Simulation summary

PBE predicts that WTi (010) in No. 65 (slab thickness = 6.8 Å) has a density of states within about 0.2 eV of the Fermi energy of 1.603 states/eV per atom.
PBE gives Hg$_{2}$Mg in No. 139 a density of states within about 0.2 eV of the Fermi energy of 0.275 states/eV per atom and a Fermi-surface average of v$_{F}$ of 10.28 10⁵ m/s.
revPBE gives D03 Mn$_{3}$Si (110) (slab thickness = 8.0 Å) (remark: doubtful) a density of states within about 0.2 eV of the Fermi energy of 0.878 states/eV per atom, a spin polarization around the Fermi energy of 23.89 % and a maximum local spin moment of 2.393 μ_B.
rSCAN predicts that the (010) surface of C54 TiGe2 in Fddd (10.7 Å film) has a density of states within about 0.2 eV of the Fermi energy of 0.474 states/eV per atom.
PBE predicts that NiCu5 in P4/mmm has a density of states within about 0.2 eV of the Fermi energy of 0.462 states/eV per atom.
PBEsol predicts that a film, in (110) orientation, of Al$_{2}$CoMn (roughly 8 Å in thickness, outermost Al sites occupied by Ga) has a density of states within about 0.2 eV of the Fermi energy of 0.809 states/eV per atom, a spin polarization around the Fermi energy of -10.67 % and a maximum local spin moment of 2.917 μ_B.
SCAN predicts that a two-dimensional (2D) nanosheet of 1T-TiSe$_{2}$ (layer count 4) has a density of states within about 0.2 eV of the Fermi energy of 0.227 states/eV per atom.
PBEsol gives AlAg (11$\bar{2}$0) in No. 187 (slab thickness = 4.5 Å) (remark: doubtful) a density of states within about 0.2 eV of the Fermi energy of 0.521 states/eV per atom.
PBEsol gives IrS$_{2}$ (001) in No. 205 (slab thickness = 5.7 Å) a density of states within about 0.2 eV of the Fermi energy of 0.892 states/eV per atom.
PBEsol gives SnNiAg$_{2}$ in No. 129 a density of states within about 0.2 eV of the Fermi energy of 0.435 states/eV per atom.
PBEsol+SOC predicts that hcp Tl (0001) (slab thickness = 13.9 Å) has a density of states within about 0.2 eV of the Fermi energy of 0.505 states/eV per atom.
revPBE gives the (11-20) surface of VCrMo2N4 in P-3m1 (7.0 Å film) (remark: doubtful) a density of states within about 0.2 eV of the Fermi energy of 0.706 states/eV per atom.
PBE gives the (100) surface of Fe5Ni in Cmmm (4.0 Å film) a density of states within about 0.2 eV of the Fermi energy of 0.899 states/eV per atom, a spin polarization around the Fermi energy of -66.44 % and a maximum local spin moment of 2.787 μ_B.
Measurements on CeTe (Fm-3m) find an ordered moment of 0.3 μB (for Ce). PBEsol gives rock-salt CeTe a density of states within about 0.2 eV of the Fermi energy of 3.831 states/eV per atom, a spin polarization around the Fermi energy of 73.97 % and a maximum local spin moment of 0.777 μ_B.
PBEsol predicts that the (010) surface of FeCoB2 in Pmc21 (11.7 Å film) has a density of states within about 0.2 eV of the Fermi energy of 0.729 states/eV per atom, a spin polarization around the Fermi energy of -36.82 % and a maximum local spin moment of 1.960 μ_B.
PBEsol predicts that WHfC in No. 156 has a density of states within about 0.2 eV of the Fermi energy of 0.362 states/eV per atom, a Fermi-surface average of v$_{F}$ of 2.249 10⁵ m/s, a G$_{Hill}$ of 116.0 GPa, a polycrystalline Young's modulus (Hill) of 301.6 GPa, a C$_{11}$ of 440.9 GPa and a C$_{12}$ of 162.7 GPa.
rev-vdW-DF2 gives B1 HfN (001) (slab thickness = 18.2 Å) a density of states within about 0.2 eV of the Fermi energy of 0.316 states/eV per atom.
PBE gives the (100) surface of AlMo in Cmmm (9.9 Å film) (remark: doubtful) a density of states within about 0.2 eV of the Fermi energy of 0.824 states/eV per atom.
LDA gives WV (010) in No. 65 (slab thickness = 6.6 Å) a density of states within about 0.2 eV of the Fermi energy of 1.136 states/eV per atom.
PW91 predicts that IrTiO$_{4}$ in No. 65 has a density of states within about 0.2 eV of the Fermi energy of 0.381 states/eV per atom.
LDA gives TaTiS2Se2 in C2/m a density of states within about 0.2 eV of the Fermi energy of 0.434 states/eV per atom.
PW91 predicts that BaLi$_{2}$Si in No. 59 has a density of states within about 0.2 eV of the Fermi energy of 0.116 states/eV per atom.
rev-vdW-DF2 predicts that AuPd in No. 221 (remark: doubtful) has a density of states within about 0.2 eV of the Fermi energy of 0.652 states/eV per atom.
PBEsol gives Co$_{2}$Fe$_{3}$ in No. 139 a density of states within about 0.2 eV of the Fermi energy of 0.707 states/eV per atom, a spin polarization around the Fermi energy of -56.64 % and a maximum local spin moment of 2.697 μ_B.